According to HSE06, low-temperature orthorhombic La2NiO4 has a cell volume per atom of 13.6 Å^3/atom. Measurements on it find a volume of 13.44 Å³/atom (diffraction). According to r²SCAN, the (1 0 0) face of GaCr4S8 (F-43m) has a ΔE_ads of undissociated H2 at the r²SCAN level of -0.09 eV. At the HSE06 level, LiMg6CrO8 (Fm-3m) shows a D_calc of 3.78 g cm⁻³ and an energy relative to the most stable decomposition products of -4 meV atom⁻¹. At the GGA-PBEsol level, a dilute F solute in Nb4AlC3 MAX phase shows an enthalpy of solution of F substituting for C of -2.45 eV, a ΔH_sol(F on C site) at saturation of 2.14 eV and a volume change per F atom substituting for C of 4.3 Å3. At the the study of a defect (r²SCAN+rVV10, against HSE06's band edges) level, Pt on In's site in CdInPSe (R3m) shows a defect formation enthalpy at mid-gap EF under the growth conditions most favourable to the defect of 3.53 eV. According to r²SCAN, the (1 3 1) face of CeCuGe2 (Cmcm) has a WF of 3.84 eV. At the r²SCAN level, the (1 1 0) face of TiGe (P2_13) shows a WF of 4.58 eV. At the r²SCAN level, Sr2Ni5Zn12 (R-3m) shows a D_calc of 7.19 g cm⁻³, an energy relative to the most stable decomposition products of 42 meV atom⁻¹, a crystal binding energy relative to isolated atoms of 2.56 eV/atom and an electronic DOS g(EF) of 0.47 per eV per atom. At the r²SCAN+rVV10 level, Y4Cd3In (R-3m) shows a net magnetization of 0.00 μ_B/atom. At the DD-r²SCANH with spin-orbit coupling level, cubic double perovskite Sr2AlNbO6 shows a bandgap difference (lowest direct − fundamental, DD-r2SCANH) of 0.00 eV. According to r²SCAN, the (1 0 1) face of Ti3VMo (C2/m) has a WF of 3.58 eV. At the r²SCAN level, BePbP2 (I-42d) shows a hydrogenic donor binding energy of 15.3 meV, an aB* of a hydrogen-like donor of 26.5 Å and an effective static dielectric constant seen by a point charge of 17.2. At the r²SCAN level, the (0 0 1) face of SrCaGe (Pnma) shows a γ_surf of 0.69 J m-2. At the r²SCAN+rVV10 level, ZnBeSe2 (I-42d) shows a D_calc of 4.93 g cm⁻³, an energy relative to the most stable decomposition products of 9 meV atom⁻¹ and a crystal binding energy relative to isolated atoms of 3.62 eV/atom. According to r²SCAN, perovskite RbUO3 has a calculated VBM–CBM gap of 1.64 eV. At the r²SCAN+U level, CuMoO4-III shows a D_calc of 5.54 g cm⁻³ and an energy relative to the most stable decomposition products of -12 meV atom⁻¹.